Simulation summary

When unstrained CuCaO2 (P4/mmm) is measured, the band gap is 1.5 eV. We ran rev-vdW-DF2 on CuCaO₂ (P4/mmm, tetragonal) (-1% uniaxial strain along [100]) and found that its calculated band gap is 0.00 eV.
When indium bismuthide (InBi) (P4/nmm, tetragonal) is calculated with r2SCAN+D3(BJ), the calculated band gap is 0.00 eV.
We ran HSE on Ga₃AlLa₂Ca₂Si₄ (Cm, monoclinic) and found that its calculated band gap is 0.00 eV.
We ran TM on TiW2N3 (P63mc) and found that its calculated band gap is 0.00 eV.
When ZrSn₂Se₆ (R3̄, rhombohedral) (-3.6% biaxial strain in the (0001) plane) is calculated with LDA (VWN) (remark: doubtful: the gap is so narrow that the bands may be crossed or inverted), the calculated band gap is 0.05 eV.
Experimentally, unstrained PdSi (B31, Pnma) has a band gap of 0 eV (a metal, no gap). We ran HSE on orthorhombic palladium monosilicide (-3.6% uniaxial strain along [001], other dimensions held) and found that its calculated band gap is 0.00 eV.
When WZr₄ (I4/m, tetragonal) is calculated with HSE, the calculated band gap is 0.00 eV.
When PdV₂CaO₈ (P3̄, trigonal) (on the lattice of BaV2PdO8) is calculated with HSE, the calculated band gap is 3.38 eV.
We ran LMBJ on ZnMg₃O₄ (P3m1, trigonal) (+2% uniaxial strain along [0001], other dimensions held) and found that its calculated band gap is 4.00 eV.
We ran HSE on Zr₃C (Immm, orthorhombic) and found that its calculated band gap is 0.00 eV.
We ran HSE06+D3 on BeAt₂ (C2/c, monoclinic) and found that its calculated band gap is 4.24 eV.
We ran HISS on CaCoOS (Cmc21) (+1.5% shear strain between [010] and [100]) and found that its calculated band gap is 4.07 eV.
We ran evGW0@PBEsol on KBiTe2 (R3m) (at 3 GPa) and found that its calculated band gap is 1.76 eV.
When AuB (I4/mmm, tetragonal) is calculated with HSE, the calculated band gap is 0.00 eV.
Measurements on unstrained SiO2 (α-quartz, P3121) find a band gap of 8.9 eV. We ran r²SCAN on β-cristobalite silica (I4̄2d, tetragonal) (+1.5% biaxial strain in the (110) plane) and found that its calculated band gap is 6.42 eV.
We ran DD-RSH-CAM on Bi₂GaScS₆ (Pm, monoclinic) and found that its calculated band gap is 1.62 eV.
Experiment gives Al4C3 (R-3m) a band gap of 2.3 eV (single crystal, optical absorption). We ran r²SCAN on rhombohedral aluminum carbide and found that its calculated band gap is 1.69 eV.
We ran LDA on VZn₂O₄ (Fd3̄m, cubic) and found that its calculated band gap is 0.00 eV.
When Mg₄SSe₃ (Pm3̄m, cubic) is calculated with HSE, the calculated band gap is 2.80 eV.
We ran HSE on SbInS₃ (R3c, rhombohedral) and found that its calculated band gap is 1.78 eV.
We ran HSE on half-Heusler BiPtSc and found that its calculated band gap is 0.00 eV.
We ran HSE on B₂Al₄AsSb₅ (P3m1, trigonal) and found that its calculated band gap is 0.43 eV.
We ran GGA-PBEsol on Ca3BN3 (P4/mmm) and found that its calculated band gap is 0.50 eV.
When CuNaS (P4/nmm, tetragonal) is calculated with B3PW91, the calculated band gap is 1.95 eV.
In experiments on Al0.8Sc0.2N (alloy, P63mc), the band gap is 5.0 eV (film, absorption edge from spectroscopic ellipsometry). When ScAl4N5 (I-4m2) (-2.25% uniaxial strain along [100]) is calculated with HSE, the calculated band gap is 3.72 eV.
When HRhS₂ (Pmn2₁, orthorhombic) (-2% biaxial strain in the (010) plane) is calculated with HSE06+D3 (remark: doubtful: the k-points may have missed a band edge, or a crossing of bands), the calculated band gap is 1.55 eV.
When NaK₂RbBr₄ (P2/m, monoclinic) (+3% biaxial strain in the (001) plane) is calculated with HSE, the calculated band gap is 5.17 eV.
When Hg₇S₃Te₄ (Imm2, orthorhombic) is calculated with HISS, the calculated band gap is 0.00 eV.
In the lab, TiZrBa2O6 (alloy, Pm-3m) shows a band gap of 3.3 eV (diffuse reflectance). We ran r2SCAN+rVV10 on TiZrBa₂O₆ (Fm3̄m, cubic) and found that its calculated band gap is 2.80 eV.
When Be2CuInS4 (I-42m) (on the lattice of Be2CuGaS4) is calculated with evGW0@PBEsol, the calculated band gap is 3.09 eV.
We ran HSE on Sn₃AgEu (I4mm, tetragonal) and found that its calculated band gap is 0.00 eV.
We ran GGA-PBEsol on Ca5B3O9F (Cm) (-0.75% uniaxial strain along [010]) and found that its calculated band gap is 4.29 eV.